Computed values

r2SCAN+rVV10 run on As4 Ba2 Cd2 Mg1 (space group C2/m, No. 12) finished: ΔE_f = -0.81 eV per atom
r2SCAN+rVV10 run on Ac5 K1 S6 Te6 (space group Pmm2, No. 25) finished: net magnetization = 0.00 Bohr magnetons per atom
r2SCAN run on Ca1 Nb2 O4 (space group Pbcm, No. 57) finished: electron DOS mass = 2.14 mₑ, effective electron mass m_n* in the direction of lowest mass = 0.96 mₑ, maximum directional electron effective mass = 1.77 mₑ, energy separation to the next conduction band at the CBM = 0.37 eV, DOS effective mass m_d* for holes = 0.70 mₑ, effective hole mass m_h* along the direction of smallest mass = 0.61 mₑ
r2SCAN run on B4 Ca1 Hf1 Ru6 (space group Pmmm, No. 47) finished: ΔE_f = -0.41 eV per atom
r2SCAN run on Mg3P2 (space group P-3m1) finished: high-frequency dielectric constant = 7.83
DD-r2SCANH with spin-orbit coupling run on Au1 I4 O12 Rb1 (space group C2, No. 5) finished: computed electronic band gap = 4.72 eV [observed: band gap = 2.5 eV]
r2SCAN run on Nb2C (space group P-3m1) finished: net magnetization = 0.00 Bohr magnetons per atom
r2SCAN+rVV10 run on O2 Sn1 (space group C2/m, No. 12) finished: density = 6.61 g/cc, energy above the convex hull of competing phases = 75 meV/atom, cohesive energy E_c = 4.93 eV per atom [observed: O2 Sn1 (P42/mnm): cohesive energy = 1381.1 kJ/mol (enthalpy of atomisation at 298.15 K); O2 Sn1 (cassiterite, P42/mnm): density = 6.95 g/cm³ (single crystal)]
r2SCAN run on Ba4 Ge1 Te2 (space group Cc, No. 9) finished: net magnetization = 0.00 Bohr magnetons per atom
r2SCAN+rVV10 run on Cu2 K1 S2 (space group P-3m1, No. 164) finished: ΔE_f = -0.67 eV per atom
rev-vdW-DF2 run on H2 K3 (space group P-3m1, No. 164) finished: ΔE_f = -0.17 eV per atom
r2SCAN+rVV10 run on Ac2 K1 Sb1 Te5 (space group Pmm2, No. 25) finished: spectral width of the hyperbolic region = 1.91 eV, C* = 26, CIE L* = 69, a* (+ red, − green) = 7, color coordinate b* = 25, smallest principal value of ħω_p = 0.04 eV
r2SCAN run on B2O3-II (remark: without LO-TO splitting) finished: ω_max(Γ) = 1256 cm⁻¹
HSE06, on the structure from r2SCAN, of the electrons alone, at long wavelengths run on Al2 O3 (space group Cmc21, No. 36) finished: n (HSE06) = 1.735, birefringence Δn calculated with HSE06 = 0.019 [observed: Al2 O3 (corundum, R-3c): size of the birefringence = 0.008 (ruby and sapphire varieties); Al2 O3 (phase not stated): refractive index = 1.7 (mean value over 0.22-4.5 um)]
r2SCAN run on B1 Zr1 (space group Cmcm, No. 63) finished: density = 6.25 g/cc, energy above the convex hull of competing phases = 67 meV/atom, cohesive energy E_c = 6.65 eV per atom, DOS at E_F = 0.57 per eV per atom [observed: B1 Zr1 (NaCl type, Fm-3m): density = 6.7 g/cm³ (X-ray)]
r2SCAN run on Ca2 H6 Li1 Mn1 (space group Fm-3m, No. 225) finished: ΔE_f = -0.54 eV per atom
r2SCAN, averaged at 300 K run on As2 Ca1 Fe1 Li1 (space group Cmc21, No. 36) finished: mean hole effective mass m_h* = 0.79 mₑ
PBEsol run on Ba4Mo8N17 (space group P312) finished: ΔE_f = -0.65 eV per atom
isotropic Eliashberg theory in PBEsol run on Bi1 Pd1 Po1 (space group P213, No. 198) finished: T_c (isotropic Migdal–Eliashberg) = 0.2 K
r2SCAN, of the electrons alone, at long wavelengths run on O11 S3 Sr2 (space group P1, No. 1) finished: birefringence magnitude = 0.050, refractive index n = 1.560
PBEsol run on C2 Nb1 Zr1 (space group R-3m, No. 166) finished: computed electronic band gap = 0.00 eV
r2SCAN+D4 run on MoOCl4 (space group P-1) finished: atomic volume = 24.1 A^3/atom
r2SCAN run on MgCd2TeO6 (space group R3) finished: hole effective mass in the heaviest direction = 3.09 mₑ, VB1–VB2 splitting at the VBM = 0.00 eV, smallest vertical gap to the next band up among states near the conduction band edge = 2.97 eV, smallest energy separation to the next band among states near the valence band maximum = 0.00 eV, splitting between the spin-up and spin-down conduction band minima = 0.00 eV, depth of the highest opposite-spin valence state below the valence band maximum = 0.00 eV
r2SCAN+rVV10 run on HgIF (space group P-6m2) finished: net magnetization = 0.00 Bohr magnetons per atom